DFT results

With our DFT code (PBE-D3), we obtain for the CBr4 system under study a lattice energy of 64.5 kJ mol⁻¹ and a molar volume (VM) of 89.9 cm³/mol.

With r2SCAN+rVV10, we obtain for the (201) surface of Ca3La8N9H2 (space group C2/m) an E_surf of 0.91 J m⁻².

With our DFT code (PBEsol), we obtain for SiC: 4H-SiC with 1 O added, and 2 C and 1 Si removed, in charge state +2, structure 0a1fff an energy relative to the starting structure of -3.00 eV.

With r2SCAN+rVV10, against HSE06's band edges, we obtain for sulfur at the chlorine position (S_Cl) in Ca2TeCl2 (space group P-3m1) a dopant acceptor ionization energy EA − EV of 0.72 eV and a deepest defect energy level (above the VBM or below the CBM, whichever is closer) of 0.72 eV.

With r2SCAN, we obtain for scandium gallium oxide (Sc5Ga7O18) (space group P31m) a shallow-donor binding energy in the hydrogenic effective-mass approximation of 25.38 meV, a donor Bohr radius of 17.0 Å and an effective static dielectric constant seen by a point charge of 16.6.

Calculations on rhenium arsenide (Re3As7) (space group Im-3m) (compare: mixture) with LDA yield a volume in the local-density approximation of 16.46 A^3/atom and an E_f (LDA) of -0.130 eV/atom. Experimentally, it has a volume of 16.54 Å³/atom (diffraction) and a formation enthalpy of -95.395 kJ/mol (single crystal, 298.15 K).

With PBE, we obtain for rubidium thorium arsenide (RbTh4As5) (space group R-3m) an enthalpy of formation of -1.21 eV/atom.

With r2SCAN+rVV10, we obtain for lead magnesium chloride (PbMgCl6) (space group R3) a net spin moment of 0.00 μB/atom.

Calculations on ThCuAsO (space group P4/nmm) with r2SCAN+rVV10 yield a volume of 16.4 A^3/atom.

With PET-MAD corrected by r2SCAN+U, by classical dynamics, we obtain for potassium barium nickel fluoride (KBaNiF7) (space group P21/m) (element: F, temperature: 800, vacancies: 0) (remark: an upper limit) a log₁₀ F tracer diffusivity (or upper bound) in the defect-free crystal at 800 K from MD with a DFT-corrected potential of -6.23 cm²/s and a log F-ion conductivity (or upper bound) of the defect-free crystal at 800 K of -0.64 log₁₀ of S/cm.

With optB86b-vdW, we obtain for the Ra-Cu compound RaCu (space group R-3m) a volume of 36.1 A^3/atom.

Calculations on the (310) surface of Nb4CuSiSb2 (space group I4/mcm) with r2SCAN yield an E_surf of 1.31 J m⁻².

With VASP (PBEsol with hybrid band edges), we obtain for a sample of CuBr with 10^19.4 Li and 10^18.4 Ag dopant atoms per cubic centimeter that was grown at 200 °C (anion share 1, hydrogen pressure 10^−3 bar) before annealing at 200 °C (remark: hydrogen from H2 or its compound with the anion, whichever gives it the lower chemical potential; a lower limit) a base-10 logarithm of the equilibrium solubility in cm⁻³ of 21.50.

With r2SCAN+rVV10, we obtain for cesium rubidium scandium oxide (CsRbSc2O4) (space group Pmma) a calculated E_gap of 3.12 eV.

Calculations on europium selenide (EuSe2) (space group P4/nmm) with r2SCAN yield a ρ of 6.98 g cm⁻³, an energy relative to competing phases of 29 meV per atom, a cohesive energy Ec of 3.99 eV/atom and a total density of states (TDOS) at EF of 1.25 per eV per atom.

With PET-MAD, on a structure that it relaxed and DFT didn't, we obtain for the (101) face of iron cobalt arsenide (FeCoAs2) (space group Pmn21) a MLIP adsorption energy E_ads of H at the MLIP-relaxed geometry of -0.28 eV, a MLIP adsorption energy E_ads of S at the MLIP-relaxed geometry of -0.66 eV and an adsorption energy of H relative to that of S from a machine-learned potential (structures relaxed with the same potential) of 0.38 eV.

Calculations on Ga2TeS2 (space group I41md) with HSE06+D3 yield a net spin moment of 0.00 μB/atom.

Calculations on InOBr (space group P4/nmm) with r2SCAN+rVV10 yield a net spin moment of 0.00 μB/atom.

With PBE, we obtain for ZrN on 2.3 nm HfO2 and 0.7 nm SiO2, cap plane with 2 Al and 1 Ti, oxygen plane with 3 vacant, contact plane with 4 vacant, second plane with 2 O a work of separation W_sep of 5.49 J m⁻².

With r2SCAN+rVV10, we obtain for La2O2Se (space group P-3m1) a ρ of 6.27 g cm⁻³, an energy relative to competing phases of -113 meV per atom and a cohesive energy Ec of 6.79 eV/atom.

With r2SCAN, we obtain for NpOSe (space group P4/nmm) a calculated E_gap of 0.00 eV.

Calculations on lithium vanadium oxide (Li3VO4) (space group Pnma) with r2SCAN yield a ρ of 2.63 g cm⁻³, an energy relative to competing phases of 5 meV per atom and a cohesive energy Ec of 5.14 eV/atom.

Calculations on rhombohedral PdAl with r2SCAN yield a net spin moment of 0.00 μB/atom.

Calculations on BaCdOS (space group P63mc) with r2SCAN yield a net spin moment of 0.00 μB/atom.

Calculations on the Ac-Pd-Al compound AcPd2Al3 (space group Cmcm) with r2SCAN yield a net spin moment of 0.00 μB/atom.

Calculations on the H2N–Si–Si–NH2 dimer with one O atom inserted into the dimer bond with VASP (PBE, half hole) yield an oxygen 1s binding-energy shift ΔEB of -0.98 eV and a 2p core-level shift (CLS) of the right-hand silicon atom of 1.56 eV.

With r2SCAN+rVV10, we obtain for the (100) TaOI2 surface (space group C2/m) an ionisation potential from a semi-local functional of 5.12 eV and an electron affinity at the semilocal level of 4.02 eV.

With r2SCAN, we obtain for chromium germanide (Cr5Ge3) (space group I4/mcm) a volume of 14.7 A^3/atom.

With r2SCAN, we obtain for the (111) face of Ca-Pt-Au compound Ca2PtAu (space group Fm-3m) a work function φ of 3.02 eV.

With r2SCAN, we obtain for the Lu-Ta-Rh compound Lu3Ta13Rh4 (space group P4/mmm) (non-spin-polarized) an enthalpy of formation of -0.36 eV/atom.

Calculations on SrAgBi (space group P63/mmc) with PBEsol yield an enthalpy of formation of -0.62 eV/atom.

Calculations on the (100) surface of Pd2B2O (space group I4/mmm) with PBE yield a work function φ of 4.14 eV.